Calculated properties

## Cd$_{2}$MgSSe$_{2}$(0 0 1) slab (Immm, #71), 11.7-Å-thick slab
HSE06 results
surface energy per unit area: 0.47 J/m^2

## PbSSeSn(0 1 0) slab (P2$_{1}$/m, #11), 6.3-Å-thick slab
r²SCAN results
surface energy per unit area: 0.38 J/m^2

## 1T-NbS$_{2}$, germanium-on-sulfur substitution, substituted fraction x = 1/18
TM results
D(E) averaged from about 0.4 eV below to about 0.4 eV above E$_{F}$: 0.521 states/eV per atom

## lanthanum oxide La$_{2}$O$_{3}$ (R$\bar{3}$c, #167)
r²SCAN results
bulk modulus K: 107 GPa
expt.: La2O3 (P-3m1): bulk modulus = 102 GPa (powder, high-pressure X-ray diffraction)

## ordered Ga$_{0.5}$Al$_{1.5}$NP(11$\bar{2}$0) slab (P3m1, #156), 8.7-Å-thick slab
HISS results
remark: doubtful: it includes the strain energy of another functional's geometry
surface energy per unit area: 0.43 J/m^2

## InAlSeS (Pnma)
HSE06 results
calculated energy gap: 0.99 eV

## V3C2 (R-3c)
PET-OMat-S (machine-learned potential) results
Hill shear modulus: 127.2 GPa
modulus of elasticity (Hill average): 326.0 GPa
elastic stiffness coefficient c$_{11}$: 402.3 GPa
elastic stiffness coefficient c$_{12}$: 161.4 GPa
elastic stiffness coefficient c$_{13}$: 176.4 GPa
elastic stiffness coefficient c$_{33}$: 408.6 GPa

## Zn2SiO4 (I-42d), Se substituting for Si, 1 in 6
r²SCAN results
cell length a: 7.037 Å
cell parameter along the c axis: 6.552 Å
average distance from the dopant site to its 4 nearest neighbors: 1.906 Å
relative variation of the volume per atom: 2.422 %

## delta-AuSn, yttrium-on-gold substitution, substituted fraction x = 1/16
PBEsol results
remark: doubtful
substitutional energy: -0.04 eV

## intermetallic Ba$_{2}$MgAu$_{6}$Al, (11$\bar{2}$0) slab, roughly 10 angstroms thick, using the ordered phase's crystallographic axes, outermost gold atoms replaced by platinum
PBEsol results
electron work function: 3.65 eV

## L10 FeNi (P4/mmm, #123)
PBEsol results
magnetic moment per atom: 1.58 μB per atom
expt.: Fe0.5Ni0.5 (alloy, Fm-3m): saturation moment per atom = 1.56 μB (single crystal, 300 K, disordered, volume magnetization)

## ordered Hf$_{0.5}$Ti$_{0.5}$SSe (C2/m, #12), nitrogen-on-sulfur substitution, substituted fraction x = 1/12
r2SCAN+D3(BJ) results
cell length a: 13.38 Å
unit cell dimension b: 3.566 Å
cell parameter along the c axis: 6.191 Å
average distance from the dopant site to its 3 nearest neighbors: 1.997 Å
relative variation of the volume per atom: -1.653 %